DFT results

| Formula | Space group | System | Theory | Volume [Å³/atom] | experiment |
|---|---|---|---|---|---|
| Li6NBr3 | Fm-3m, #225 | external pressure of 16 GPa | rSCAN | 13.2 | Li6NBr3 (Fm-3m) at ambient pressure: volume 17.59 Å³/atom (diffraction) |
| KTaO3 | Pm-3m | +2% biaxial strain in the (001) plane | DFT-PBE | 13.5 | unstrained KTaO3 (Pm-3m): volume 12.69 Å³/atom (298 K, diffraction) |
| Ge3Si3N8 | Pm, #6 | -1% [001] uniaxial strain | MACE-MPA-0 (machine-learned potential) | 11.5 | - |
| Mo2W2Ge3Si5 | Pm, #6 | - | optB88-vdW | 14.6 | - |
| L12 FeNi3 | - | - | DFT (r2SCAN) | 10.8 | volume 11.14 Å³/atom (diffraction) |
| cesium iron gallium fluoride (CsFeGaF6) | Imma, #74 | - | PBE+U | 16.5 | - |
| Ga4Sb3As | P-43m, #215 | - | DFT (LDA) | 26.4 | - |
| indium lithium oxide (InLiO) | P4/mmm, #123 | - | DFT (r2SCAN) | 13.3 | - |